Calculated properties

According to PBEsol+DMFT, Co₃PtN (Pm3̄m, no. 221) (+1% biaxial strain in the (001) plane) has a largest lasting moment of a d shell in the paramagnet of 0.943 μB, a largest instantaneous moment of a d shell of 1.667 μB and a mass enhancement of the quasiparticles of 2.501.
At the DFT-PBEsol level, Ni₃In (I4/mmm, no. 139) shows an energy of formation of -0.06 eV/atom. In experiments on Ni3In (P63/mmc), the formation enthalpy is -47.1 kJ/mol, or -0.122 eV per atom (at 298 K).
At the DFT (r2SCAN) level, Sr₂GeSe₄ (P2₁/m, no. 11) shows a mean electronic relative permittivity of 5.374 and a long-wavelength refractive index (mean over directions) of 2.318.
According to hybrid DFT (HSE06), YTl₂InCl₆ (R3, no. 146) has an energy of formation of -1.64 eV/atom.
According to PET-OMat-S (machine-learned potential), Pb₇SSe₅Te (R3m, no. 160) has an elastic constant C44 of 34.77 GPa, a Poisson's ratio (Hill average) of 0.279, a longitudinal speed of sound in a polycrystal of 3.016 km/s, a transverse speed of sound in a polycrystal of 1.670 km/s and an elastic Debye temperature of 177.7 K.
At the hybrid DFT (HSE06) level, NaSr2InI2Br4 (P1) shows a volume of 40.1 Å³/atom.
According to hybrid DFT (HSE06), NbPdS2 (P-6m2) has a density of states within about 0.2 eV of the Fermi level of 0.349 states/eV per atom and a mean Fermi velocity of 4.622 10⁵ m/s.
At the DFT-PBEsol level, Hf₃Bi (Pm3̄n, no. 223) shows a volume of 21.7 Å³/atom.